In experiments on unstrained BN (cubic, F-43m), the band gap is 6.1 eV (single crystal, indirect, absorption onset, reflectance and transmittance). non-SCC DFTB (tight binding) gives cubic boron nitride (-2.4% [110] uniaxial strain) a computed band gap of 8.5 eV.

In the lab, RbI (Fm-3m) shows a volume of 49.21 Å³/atom (diffraction). PET-OMAD-S (machine-learned potential) gives B1 rubidium iodide a volume of 49 Å³ per atom.